Simulation summary

lead strontium tantalum oxide PbSrTa2O6 [P4/mmm] by PET-OMAD-S (machine-learned potential) → atomic volume 13.1 Å3/atom
ordered Sc0.5In0.5N [R-3m], external pressure of 8 GPa by r2SCAN → atomic volume 11.6 Å3/atom
zirconium oxide Zr3O [P6_322] by PBE → atomic volume 18.0 Å3/atom; vs expt.: Zr3O (R-3c): volume = 17.83 Å³/atom (diffraction)
SnSi3O8 [Fmm2] by LDA → atomic volume 19.4 Å3/atom
Nb3Pb [Pm-3m] by PBEsol → atomic volume 18.6 Å3/atom; vs expt.: Nb3Pb (Pm-3n): volume = 18.96 Å³/atom (diffraction)
Mg2Zn3O5 [Imm2], -3% uniaxial strain along [100] by MACE-MPA-0 (machine-learned potential) → atomic volume 12.2 Å3/atom
Cu2NF [P-4m2] by PBE → atomic volume 12.1 Å3/atom
scandium aluminum oxide ScAl3O6 [Cm], under biaxial strain of +3.6% in the (100) plane by WC → atomic volume 10.6 Å3/atom